Calculations on Ni3Ir intermetallic (space group Imm2) with DFT-r2SCAN yield a ρλ figure of merit along the worst transport axis of 12.5 ×10⁻¹⁶ Ω m² and a current spin polarisation P of 11 %. Calculations on Cs5TaO4Cl2 (space group Amm2) with r2SCAN+rVV10 yield a calculated band gap of 4.38 eV. Calculations on BaCa(CO3)2 (space group P21/m) with DFT-r2SCAN yield a dE_g/dP of -4.3 meV/GPa, a calculated derivative of the band gap with respect to ln V of 0.26 eV, a calculated hydrostatic deformation potential of the lowest direct gap (dE/d ln V) of 0.44 eV and a B of 60.5 GPa. As measured, it has a bulk modulus of 57 GPa (barytocalcite, monoclinic, single crystal, 300 K, high-pressure single-crystal and powder XRD). With DFT-r2SCAN, we obtain for W4Mo5Cr intermetallic (space group P4/mmm) a ρλ figure of merit along the worst transport axis of 8.88 ×10⁻¹⁶ Ω m². Calculations on ZrCo2Ga5 intermetallic (space group I4/mmm) with DFT-r2SCAN yield a ΔHf of -0.35 eV per atom. Calculations on Ba5OS4 (space group I4) with r2SCAN+rVV10 yield an avg. Bader charge (Ba) of 1.46 e, an avg. Bader charge (O) of -1.48 e and an avg. Bader charge (S) of -1.45 e. With DFT-r2SCAN, we obtain for Ni3RuGa4 intermetallic (space group P4/mmm) a bulk modulus B0 of 186 GPa. With r2SCAN+rVV10, we obtain for La5Sb4Te (space group Immm) a dNN(La–Sb) of 3.20 angstrom and a dNN(La–Te) of 3.26 angstrom.